Simulation summary

With PET-OMAD-S (machine-learned potential), we obtain for chalcopyrite lithium gallium telluride a volume of 29.3 Å³ per atom.
Calculations on Ti2CS (P6_3/mmc) with r2SCAN meta-GGA yield a volume of 12.5 Å³ per atom. As measured, it has a volume of 12.49 Å³/atom (diffraction).
Calculations on MgGeN2 (magnesium germanium nitride) (R-3m) ((0001)-plane biaxial strain: +3%) with DFT (PBEsol) yield a volume of 10.0 Å³ per atom.
With r²SCAN+rVV10, we obtain for BN (P-6m2) (at 1.5 GPa) a volume of 8.5 Å³ per atom. In experiments on BN (F-43m) at ambient pressure, the volume is 5.91 Å³/atom (diffraction).
Calculations on Zr2CP (P-3m1) with DFT-LDA yield a volume of 15.0 Å³ per atom.
Calculations on C15 Zn2Hf (Fd-3m) ((001)-plane biaxial strain: -0.8%) with revPBE yield a volume of 16.7 Å³ per atom. As measured, unstrained Zn2Hf (Fd-3m) has a volume of 16.34 Å³/atom (diffraction).
With DFT (PBEsol), we obtain for Al2GaN3 (I4/mmm) (+3% [100] uniaxial strain) a volume of 8.9 Å³ per atom.
With DFT (PBEsol), we obtain for AlNbO4 (aluminum niobate) (C2/c) a volume of 9.4 Å³ per atom.
With DFT (PBEsol), we obtain for TiAgMoAl5 (P4/mmm) a volume of 15.4 Å³ per atom.
With DFT (PBEsol), we obtain for MgZnO2 (R-3m) (+3% biaxial strain in the (0001) plane) a volume of 9.9 Å³ per atom.
Calculations on rock-salt TiC (Fm-3m) with GFN1-xTB (tight binding) yield a volume of 9.8 Å³ per atom. In experiments on TiC (Fm-3m), the volume is 10.13 Å³/atom (diffraction).
With optB86b-vdW, we obtain for rock-salt SrSe (Fm-3m) a volume of 30.4 Å³ per atom. Experimentally, SrSe (Fm-3m) has a volume of 30.23 Å³/atom (diffraction).
With r2SCAN meta-GGA, we obtain for L12-ordered AgAu3 a volume of 17.4 Å³ per atom.
Calculations on rock salt silver chloride (Fm-3m) (pressure: 4 GPa) with GFN1-xTB (tight binding) yield a volume of 20.6 Å³ per atom. Experimentally, AgCl (Fm-3m) at ambient pressure has a volume of 21.33 Å³/atom (diffraction).
Calculations on hcp osmium with DFT-LDA yield a volume of 13.7 Å³ per atom. In the lab, it shows a volume of 13.98 Å³/atom (diffraction).
With WC, we obtain for rock salt strontium telluride (Fm-3m) a volume of 35.9 Å³ per atom.
With revPBE+D3(BJ), we obtain for CaSn2Ge2 (P-3m1) a volume of 25.1 Å³ per atom.
With DFT (PBEsol), we obtain for AlBN2 (P-4m2) ((001)-plane biaxial strain: +4.5%) a volume of 8.5 Å³ per atom.
Calculations on wurtzite AlN (P63mc) (-1% biaxial strain in the (0001) plane) with MEAM (force field) yield a volume of 10.3 Å³ per atom. Measurements on unstrained AlN (P63mc) find a volume of 10.43 Å³/atom (diffraction).
Calculations on In3BN4 (P-43m) with PET-OMAD-S (machine-learned potential) yield a volume of 12.4 Å³ per atom.
Calculations on LaPt2B2C (I4/mmm) with MACE-MPA-0 (machine-learned potential) yield a volume of 13.7 Å³ per atom.
With EAM (force field), we obtain for dhcp gold a volume of 17.0 Å³ per atom. In the lab, Au (Fm-3m) shows a volume of 16.88 Å³/atom (293 K, diffraction).
Calculations on rock salt scandium monosulfide with PET-MAD-S 1.6 (machine-learned potential) yield a volume of 17.7 Å³ per atom. When it is measured, the volume is 17.23 Å³/atom (diffraction).
With DFT (PBEsol), we obtain for rhombohedral potassium niobate (R3m) a volume of 12.8 Å³ per atom. As measured, KNbO3 (P4mm) has a volume of 12.98 Å³/atom (diffraction).